Within r2SCAN meta-GGA, Zr2HgS (R-3m, no. 166) is found to have a cell volume per atom of 20.3 Å3/atom. LaNiO2 (C2/m, no. 12) was studied in r²SCAN+U, where its cell volume per atom equals 18.1 Å3/atom. In experiments on PdF2 (P42/mnm), the volume is 13.64 Å³/atom (diffraction). rutile-type palladium(II) fluoride was studied in DFT (PBE), where its cell volume per atom equals 14.5 Å3/atom. Co2BeGe2 (Pnma, no. 62) was studied in r2SCAN meta-GGA, where its cell volume per atom equals 11.5 Å3/atom. Within r2SCAN meta-GGA, MgFe6P4 (P-6m2, no. 187) is found to have a cell volume per atom of 12.1 Å3/atom. Hf9Re5 (P6_3/mmc, no. 194) was studied in r2SCAN meta-GGA, where its cell volume per atom equals 19.5 Å3/atom. RbTlO2 (R-3m, no. 166) was studied in r²SCAN+rVV10, where its cell volume per atom equals 16.5 Å3/atom. CrF3·H2O (Cmcm, no. 63) was studied in DFT (PBE), where its cell volume per atom equals 11.2 Å3/atom. Within HSEsol, cubic perovskite thallium cadmium fluoride is found to have a cell volume per atom of 16.8 Å3/atom. Within r2SCAN meta-GGA, LaRh5As3 (Cmcm, no. 63) is found to have a cell volume per atom of 17.2 Å3/atom. Within DFT (PBE), BaOs2P2 (I4/mmm, no. 139) is found to have a cell volume per atom of 20.3 Å3/atom. Measurements on FeVO4 (Cmcm) find a volume of 11.86 Å³/atom (diffraction). iron(III) vanadate (FeVO4) (F-43m, no. 216) was studied in PBE+U, where its cell volume per atom equals 23.7 Å3/atom. Within DFT (PBE), rhenium monoxide (ReO) (Pm-3m, no. 221) is found to have a cell volume per atom of 11.5 Å3/atom. Within r²SCAN+rVV10, LiPdAuZn (I4/mmm, no. 139) is found to have a cell volume per atom of 14.1 Å3/atom. Measurements on Li2SiO3 (Cmc21) find a volume of 9.83 Å³/atom (298 K, diffraction). lithium metasilicate (Li2SiO3) (Cc, no. 9) was studied in r²SCAN0, where its cell volume per atom equals 9.6 Å3/atom. Na2MnPdF6 (P2_1/c, no. 14) was studied in r²SCAN+U, where its cell volume per atom equals 12.8 Å3/atom. KYSn (Pnma, no. 62) was studied in r2SCAN meta-GGA, where its cell volume per atom equals 35.5 Å3/atom. MgHSI (P6_3mc, no. 186) was studied in r²SCAN+rVV10, where its cell volume per atom equals 22.7 Å3/atom. BaNiFeF7 (Imma) was studied in DFT (PBE), where its cell volume per atom equals 16.2 Å3/atom. CsIrO2 (R-3m, no. 166) was studied in r²SCAN+rVV10, where its cell volume per atom equals 14.8 Å3/atom. Within r2SCAN meta-GGA, As4O4Cl12 (P-1, no. 2) is found to have a cell volume per atom of 25.1 Å3/atom. Ca2ThI6 (P3m1) was studied in r²SCAN+rVV10, where its cell volume per atom equals 38.3 Å3/atom. Within r²SCAN+rVV10, ordered CuGa0.5Al0.5Se2 (I-42m, no. 121) is found to have a cell volume per atom of 21.4 Å3/atom. Experiment gives DyAgGe (P-62m) a volume of 20.39 Å³/atom (diffraction). Within r2SCAN meta-GGA, DyAgGe (P-62m, no. 189) is found to have a cell volume per atom of 20.5 Å3/atom. FeNiAs2 (P21/m) was studied in r2SCAN meta-GGA, where its cell volume per atom equals 14.2 Å3/atom. Within r2SCAN meta-GGA, Li8Au2S5 (I4/m, no. 87) is found to have a cell volume per atom of 16.7 Å3/atom. Within r2SCAN meta-GGA, Lu2PdN2 (I4/mmm, no. 139) is found to have a cell volume per atom of 14.0 Å3/atom. MnFe3B4 (Pmc2_1, no. 26) was studied in DFT (PBE), where its cell volume per atom equals 8.1 Å3/atom. K2Pd3O4 (Fddd, no. 70) was studied in r²SCAN+rVV10, where its cell volume per atom equals 16.4 Å3/atom. Lu2O2Se (P-3m1) was studied in r²SCAN+rVV10, where its cell volume per atom equals 16.2 Å3/atom. Na7Fe3O10 (C2/m, no. 12) was studied in r²SCAN+U, where its cell volume per atom equals 10.9 Å3/atom. In experiments on NaAlH4 (I41/a), the volume is 11.92 Å³/atom (diffraction). Within DFT (PBE), sodium aluminium hydride (NaAlH4) (P-1, no. 2) is found to have a cell volume per atom of 17.1 Å3/atom.